MgY$_{3}$N in Pm$\bar{3}$m, No. 221, -1.5% biaxial strain in the (001) plane by PET-OMAD-S (machine-learned potential) → strain energy 4.787 meV/atom, mean in-plane stress σ$_{∥}$ (positive = tensile) -2.429 GPa
mercury peroxide in Pa$\bar{3}$, No. 205 by TASK → theoretical energy gap 0.20 eV
CaLa2Ga3 in P4/mmm by SevenNet-0 (machine-learned potential) (remark: without LO-TO splitting) → top zone-centre optical mode 130 cm^-1
HfPbO4 in I-4m2, on the lattice of HfSnO4 by HSE06 → theoretical smallest valence-to-conduction band gap at the same k-point 3.909 eV
HfSeH2 in R-3m by r²SCAN+D3(BJ) → theoretical smallest valence-to-conduction band gap at the same k-point 1.172 eV
KNaMg2As2 in P4mm by PBEsol → bulk modulus B 31 GPa
Ge$_{2}$PtSe$_{2}$S$_{4}$ in Cm, No. 8 by r²SCAN-L (remark: doubtful: it includes the strain energy of another functional's geometry) → alloy formation enthalpy from the C2/m parent compounds Ge$_{2}$PtS$_{6}$ and Ge$_{2}$PtSe$_{6}$ 11.76 meV/atom
ScGaAl$_{2}$N$_{4}$ in P$\bar{4}$2m, No. 111 by PBEsol → ΔH$_{f}$ -1.25 eV per atom
TlLaTe$_{2}$ in R3m, No. 160 by WC (remark: doubtful: it includes the strain energy of another functional's geometry) → ΔH$_{f}$ -1.05 eV per atom
NaAg$_{2}$ScCl$_{6}$ in R3, No. 146 by HSE06 → ΔH$_{f}$ -1.57 eV per atom
Cs$_{2}$AuH in R$\bar{3}$m, No. 166 by WC → bulk modulus B 11 GPa
K$_{2}$CaMgP$_{2}$ in P$\bar{4}$m2, No. 115 by PET-MAD-S 1.6 (machine-learned potential) → average volume per atom 28.0 Å3/atom
gallium arsenide in P4$_{2}$/mnm, No. 136, +2.4% biaxial strain in the (001) plane by HSE06 (remark: without LO-TO splitting) → top zone-centre optical mode 273 cm^-1 [expt.: unstrained GaAs (F-43m): highest zone-centre phonon 269 cm⁻¹ (far-infrared ellipsometry)]
ZnBr3 in C2 by HSE12 → theoretical energy gap 4.01 eV
VAsO5 in P4/nmm by PBEsol+U+D3(BJ)-ATM → CBM effective mass 1.51 m_0
KC$_{2}$N$_{2}$I in C2/m, No. 12 by r2SCAN → average volume per atom 25.2 Å3/atom
L12-ordered Au$_{3}$Cu, -1% biaxial strain in the (110) plane by EAM (force field) → lowest zone-centre optic mode frequency (negative when imaginary) 80.94 cm^-1
Zn$_{2}$Ge$_{2}$P$_{3}$Sb in C2, No. 5 by MS1 (remark: doubtful: it includes the strain energy of another functional's geometry) → ΔH$_{f}$ -0.12 eV per atom
GdSnN in P4/nmm, No. 129 by PBEsol → average volume per atom 21.2 Å3/atom
Ba$_{2}$TlTaO$_{6}$ in Fm$\bar{3}$m, No. 225, +1.6% uniaxial strain along [001] by PBEsol → average volume per atom 14.9 Å3/atom
rhombohedral KNbO3 in R3m, +1% biaxial strain in the (11-20) plane by GW (G0W0@HSE06) → theoretical energy gap 4.21 eV
KNa$_{3}$C$_{4}$N$_{4}$ in Fmm2, No. 42 by LDA (remark: doubtful: it includes the strain energy of another functional's geometry) → ΔH$_{f}$ -0.17 eV per atom
indium monosulfide in R3m, No. 160, -1.2% biaxial strain in the (0001) plane by rev-vdW-DF2 → strain energy 2.327 meV/atom, mean in-plane stress σ$_{∥}$ (positive = tensile) -1.106 GPa
Zn$_{3}$Sn$_{2}$SiP$_{6}$ in C2, No. 5 by r2SCAN → ΔH$_{f}$ -0.30 eV per atom
HfPd$_{2}$Zn in P6$_{3}$/mmc, No. 194 by GAM → D(E) averaged from about 0.2 eV below to about 0.2 eV above E$_{F}$ 0.596 states/eV per atom
RuGa2 in Fddd, +0.75% biaxial strain in the (001) plane by SCAN+rVV10 → theoretical smallest valence-to-conduction band gap at the same k-point 1.260 eV
Zr$_{3}$MoIn$_{2}$C$_{2}$ in P3m1, No. 156 by PBEsol+DMFT → maximum long-time d-shell magnetic moment in the paramagnetic phase 0.118 μ_B, maximum short-time (τ = 0) d-shell moment 1.774 μ_B, mass enhancement m*/m 1.050
Ti$_{2}$HfMo$_{2}$ in R$\bar{3}$m, No. 166 by r2SCAN → ρλ product along [001] 8.208 10⁻¹⁶ Ω m²
In$_{2}$BN$_{2}$P in Imm2, No. 44 by PET-OMat-S (machine-learned potential) → lowest zone-centre optic mode frequency (negative when imaginary) 106.1 cm^-1
BiN$_{2}$F$_{5}$ in Immm, No. 71, +1.2% shear strain between [010] and [100] by HSEsol → theoretical energy gap 4.37 eV
ordered PbGe$_{0.5}$Sn$_{0.5}$ in R$\bar{3}$m, No. 166 by PBEsol → ΔH$_{f}$ 0.23 eV per atom
GeCl2 in P212121 by LDA → average volume per atom 24.2 Å3/atom